Calculated properties

We ran MACE-MPA-0 (machine-learned potential) on tetragonal Hf$_{4}$ZrCu [P4/mmm] and found that its atomic volume is 20.7 A^3/atom.

When monoclinic Ba$_{3}$Sr$_{2}$Ca [Pm] is calculated with PBEsol, the atomic volume is 52.8 A^3/atom.

We ran r2SCAN on tetragonal BaMg [P4/mmm] and found that its atomic volume is 42.0 A^3/atom.

We ran PET-MAD-S 1.6 (machine-learned potential) on orthorhombic SrIrGe$_{3}$ [Fmm2] and found that its atomic volume is 20.3 A^3/atom.

We ran PET-OMat-S (machine-learned potential) on tetragonal Cs$_{2}$NiCl$_{5}$ [I4mm] and found that its atomic volume is 34.8 A^3/atom.

When monoclinic Cs$_{2}$PbSn$_{2}$Te$_{4}$ [C2/m] is calculated with PET-MAD-S 1.6 (machine-learned potential), the atomic volume is 40.6 A^3/atom.

We ran vdW-DF3-opt2 on orthorhombic CoCuInSb [Pmn2$_{1}$] and found that its atomic volume is 16.7 A^3/atom.

When triclinic Zn$_{2}$SiGeP$_{3}$Sb [P1] is calculated with PBEsol, the atomic volume is 21.0 A^3/atom.

When tetragonal YCuBC [P4/nmm] is calculated with LDA, the atomic volume is 11.9 A^3/atom.

When hexagonal CaAgP [P-62m] is calculated with PBEsol, the atomic volume is 19.2 A^3/atom. Experimentally, it has a volume of 19.93 Å³/atom (diffraction).

We ran MACE-MPA-0 (machine-learned potential) on orthorhombic YPtAg [Cmcm] and found that its atomic volume is 20.9 A^3/atom.

When Si4GeSn3 [Cm] is calculated with PET-MAD-S 1.6 (machine-learned potential), the atomic volume is 25.8 A^3/atom.

When tetragonal CaPdAgSi$_{2}$ [I-4m2] is calculated with PET-OMAD-S (machine-learned potential), the atomic volume is 17.7 A^3/atom.

When orthorhombic BaCaCdPBi [Cmc2$_{1}$] is calculated with HSE06, the atomic volume is 30.8 A^3/atom.

When hexagonal SrPd$_{2}$Ga [P6$_{3}$/mmc] is calculated with r2SCAN, the atomic volume is 21.8 A^3/atom.

When monoclinic Cd$_{3}$HgSeTe$_{3}$ [Cm] is calculated with r2SCAN, the atomic volume is 33.7 A^3/atom.